compound; space group; case; experiment; functional; remark; result
CaLaPdAu; #216; -; -; LDA; -; "density of electronic states g(E) within roughly 0.2 eV on either side of the Fermi level 0.590 states/eV per atom; mean Fermi velocity ⟨v_F⟩ 5.816 10⁵ m/s"
TaGeP; #129; -; -; HSE06; -; density of electronic states g(E) within roughly 0.2 eV on either side of the Fermi level 0.141 states/eV per atom
Rh₅Sn₃; #65; -; -; r²SCAN; -; density of electronic states g(E) within roughly 0.2 eV on either side of the Fermi level 0.528 states/eV per atom
TaV₃Ga₂C₂; #156; -; -; r2SCAN+SOC; -; density of electronic states g(E) within roughly 0.2 eV on either side of the Fermi level 0.548 states/eV per atom
CaNi₃ZnAl; #10; under uniaxial strain of -1.5% in the [100] direction, other dimensions fixed; -; r²SCAN; -; "density of electronic states g(E) within roughly 0.2 eV on either side of the Fermi level 0.530 states/eV per atom; energy difference ΔE with respect to the unstrained lattice 1.975 meV/atom; axial stress under uniaxial loading (tensile positive) -2.926 GPa"
orthorhombic Cu₂GeSe₃; -; +0.5% (001) biaxial strain; -; r2SCAN+D3(BJ); -; density of electronic states g(E) within roughly 0.2 eV on either side of the Fermi level 0.131 states/eV per atom
YScCTe; #186; using the YScCSe cell parameters; -; HSE06; -; density of electronic states g(E) within roughly 0.2 eV on either side of the Fermi level 0.100 states/eV per atom
TaB₂; #59; -; TaB2 (P6/mmm): shear modulus 228 GPa (powder), Young's modulus 550 GPa; r²SCAN; -; "density of electronic states g(E) within roughly 0.2 eV on either side of the Fermi level 0.445 states/eV per atom; polycrystalline shear modulus in the Voigt-Reuss-Hill approximation 166.9 GPa; modulus of elasticity (Hill average) 411.5 GPa; Poisson's ratio (Voigt–Reuss–Hill average) 0.233; longitudinal acoustic velocity (polycrystalline average) 6.693 km s⁻¹; polycrystalline shear wave velocity 3.949 km s⁻¹"
VRh3; Pm-3m; -2.4% uniaxial strain along [001]; -; HISS; -; "density of electronic states g(E) within roughly 0.2 eV on either side of the Fermi level 0.350 states/eV per atom; mean Fermi velocity ⟨v_F⟩ 6.991 10⁵ m/s; energy difference ΔE with respect to the unstrained lattice 8.450 meV/atom; axial stress under uniaxial loading (tensile positive) -8.672 GPa"
Ti₃MoN₄; #187; -; -; PBEsol; -; "density of electronic states g(E) within roughly 0.2 eV on either side of the Fermi level 0.660 states/eV per atom; polycrystalline shear modulus in the Voigt-Reuss-Hill approximation 190.2 GPa; modulus of elasticity (Hill average) 472.5 GPa; elastic constant C11 530.2 GPa; elastic constant C12 213.6 GPa; elastic constant C13 113.8 GPa"
Sc₂Si; #194; -; -; LDA; -; density of electronic states g(E) within roughly 0.2 eV on either side of the Fermi level 1.342 states/eV per atom
W₂CuAl₅; #123; -; -; mBEEF; -; density of electronic states g(E) within roughly 0.2 eV on either side of the Fermi level 0.113 states/eV per atom
Ti4AgAl5; P4/mmm; -; -; HSE06; -; density of electronic states g(E) within roughly 0.2 eV on either side of the Fermi level 0.473 states/eV per atom
Sn₅SSe₃Te; #160; using the Ge₅SSe₃Te cell parameters; -; r2SCAN+SOC; -; density of electronic states g(E) within roughly 0.2 eV on either side of the Fermi level 0.161 states/eV per atom
C₂Si₃; #8; -; -; r²SCAN; doubtful; density of electronic states g(E) within roughly 0.2 eV on either side of the Fermi level 0.211 states/eV per atom
BaLaZn₂Sb₂; #164; -; -; HSE06; -; density of electronic states g(E) within roughly 0.2 eV on either side of the Fermi level 0.527 states/eV per atom